compound & space group & case & functional & remark & volume [Å³/atom] & measured \\
\hline
C18H22As2O4 & P-1, no. 2 & - & r2SCAN+D3(BJ) & - & 9.9 & - \\
Cu-Ag compound Cu7Ag & P-6m2, no. 187 & -0.75% biaxial strain parallel to (10-10) & GFN1-xTB (tight binding) & - & 14.5 & - \\
Ag2CdSiTe4 & C2, no. 5 & - & GGA-PBEsol & doubtful: it relaxed to a cell whose proportions differ from the given one's by over 8% & 30.6 & - \\
In2Se & Fmm2 & - & CHGNet 0.3.0 (machine-learned potential) & doubtful: it relaxed to a cell whose proportions differ from the given one's by over 8% & 28.5 & - \\
lithium aluminum oxide (LiAlO2) & P63/mmc, no. 194 & - & rigid-ion Morse (force field) & - & 9.9 & LiAlO2 (P41212): volume = 10.43 Å³/atom (345 K, diffraction) \\
Zr2Ti2MoC4 & Cm & - & GGA-PBEsol & - & 12.2 & - \\
Zr2NbCo2 & Immm & - & HISS & - & 16.6 & - \\
Sc-Pt-Pd-Zn compound Sc4PtPd2Zn & R-3m, no. 166 & - & HISS+SOC & - & 18.1 & - \\